{"formula": "PdZnIn4", "sg": "P4/mmm", "xc": "PBEsol", "a [angstrom]": 4.524, "c [angstrom]": 6.452, "calculated density [g/cm³]": 7.936, "mean NN distance [angstrom]": 2.765}
{"formula": "NbMo2S3Se3", "sg": "P3m1", "case": "+1% uniaxial strain along [1-100]", "xc": "r2SCAN+D3(BJ)", "a [angstrom]": 3.312, "c [angstrom]": 18.71, "calculated density [g/cm³]": 5.811, "mean NN distance [angstrom]": 2.467, "shortest S–X distance (X in the first shell) [angstrom]": 2.420, "longest S bond length in the first coordination shell [angstrom]": 2.450}
{"formula": "Zr3TiO", "sg": "Pm-3m", "xc": "r2SCAN", "a [angstrom]": 4.478, "calculated density [g/cm³]": 6.242, "mean NN distance [angstrom]": 2.425}
{"formula": "C4H10N4O2", "sg": "P21/c", "measured": "a = 4.883, b = 5.197 Å (single crystal, 295 K, single-crystal X-ray diffraction, on the paper's own axes)", "xc": "HSE06+D3", "a [angstrom]": 4.969, "b-axis lattice constant [angstrom]": 4.987, "c [angstrom]": 13.09, "calculated density [g/cm³]": 1.527, "mean NN distance [angstrom]": 1.085, "angle β between the conventional lattice vectors a and c [°]": 101.4}
{"formula": "ordered PbS0.4Se0.2Te0.4", "sg": "I4mm", "case": "biaxially strained by +2.4% in the (110) plane", "xc": "r2SCAN", "a [angstrom]": 4.460, "c [angstrom]": 32.74, "calculated density [g/cm³]": 7.318, "mean NN distance [angstrom]": 2.932, "shortest Se–X distance (X in the first shell) [angstrom]": 2.847, "longest Se bond length in the first coordination shell [angstrom]": 3.204}
{"formula": "C18H8N4O2", "sg": "C2/m", "case": "-1% [100] uniaxial strain", "measured": "C18H8N4O2 (C2/m): a = 10.591, b = 16.035, c = 3.802 Å (296 K, X-ray diffraction, on the paper's own axes)", "xc": "r2SCAN+D3(BJ)", "a [angstrom]": 10.24, "b-axis lattice constant [angstrom]": 15.96, "c [angstrom]": 3.748, "calculated density [g/cm³]": 1.697, "mean NN distance [angstrom]": 1.201, "shortest N–X distance (X in the first shell) [angstrom]": 1.311}
{"formula": "CsRbIrCl4Br2", "sg": "I-4m2", "case": "biaxially strained by +2.4% in the (001) plane", "xc": "r2SCAN", "a [angstrom]": 7.622, "c [angstrom]": 9.525, "calculated density [g/cm³]": 4.275, "mean NN distance [angstrom]": 2.655, "shortest Br–X distance (X in the first shell) [angstrom]": 2.465, "longest Br bond length in the first coordination shell [angstrom]": 2.465}
{"formula": "MgGa6Al", "sg": "P4/mmm", "case": "pressurized to 5 GPa", "xc": "r2SCAN", "remark": "doubtful: the k-mesh, or the interpolation on it, may be too coarse", "a [angstrom]": 3.943, "c [angstrom]": 8.383, "mean NN distance [angstrom]": 2.788, "shortest Mg–X distance (X in the first shell) [angstrom]": 2.788, "longest Mg bond length in the first coordination shell [angstrom]": 2.894}
{"formula": "BaRh2Sn", "sg": "R-3m", "xc": "r2SCAN", "a [angstrom]": 4.579, "calculated density [g/cm³]": 7.558, "mean NN distance [angstrom]": 2.786, "shortest distance between rhodium and a neighbouring atom [angstrom]": 2.666}
{"formula": "PbGeSeO6", "sg": "P312", "case": "+1.5% [0001] uniaxial strain", "xc": "HSE06", "a [angstrom]": 4.900, "c [angstrom]": 5.600, "calculated density [g/cm³]": 6.486, "mean NN distance [angstrom]": 1.895, "shortest Pb–X distance (X in the first shell) [angstrom]": 2.575, "longest Pb bond length in the first coordination shell [angstrom]": 2.575}
{"formula": "Ba3Ga4Si2", "sg": "C2/m", "xc": "r2SCAN", "a [angstrom]": 12.69, "b-axis lattice constant [angstrom]": 4.309, "c [angstrom]": 9.038, "calculated density [g/cm³]": 5.023, "mean NN distance [angstrom]": 2.832, "angle β between the conventional lattice vectors a and c [°]": 91.29}
{"formula": "TiAu4", "sg": "I4/m", "case": "biaxially strained by -1% in the (001) plane", "measured": "unstrained TiAu4 (NiMo4 type, I4/m): a = 6.485 Å", "xc": "r2SCAN", "a [angstrom]": 6.468, "c [angstrom]": 4.034, "calculated density [g/cm³]": 16.44, "mean NN distance [angstrom]": 2.815, "shortest Au–X distance (X in the first shell) [angstrom]": 2.805, "longest Au bond length in the first coordination shell [angstrom]": 2.999}
{"formula": "C4H4Cl2", "sg": "P-1", "case": "at 6 GPa", "xc": "HSE06+D3", "a [angstrom]": 3.601, "b-axis lattice constant [angstrom]": 5.007, "c [angstrom]": 11.46, "calculated density [g/cm³]": 1.997, "mean NN distance [angstrom]": 1.202, "shortest H–X distance (X in the first shell) [angstrom]": 1.076}
{"formula": "RaSb2O6", "sg": "P-31m", "case": "biaxially strained by -1.5% in the (0001) plane", "xc": "HSE06", "a [angstrom]": 5.254, "c [angstrom]": 6.060, "calculated density [g/cm³]": 6.481, "mean NN distance [angstrom]": 2.072, "shortest Sb–X distance (X in the first shell) [angstrom]": 1.984, "longest Sb bond length in the first coordination shell [angstrom]": 1.984}
{"formula": "Tl2VSCl5", "sg": "I4mm", "xc": "HSE06", "a [angstrom]": 6.886, "c [angstrom]": 10.13, "calculated density [g/cm³]": 4.624, "mean NN distance [angstrom]": 2.522, "shortest Cl–X distance (X in the first shell) [angstrom]": 2.295, "longest Cl bond length in the first coordination shell [angstrom]": 2.556}
{"formula": "ordered Cd0.5Hg0.5S", "sg": "P4/mmm", "xc": "r2SCAN", "a [angstrom]": 3.887, "c [angstrom]": 5.499, "calculated density [g/cm³]": 7.539, "mean NN distance [angstrom]": 2.748}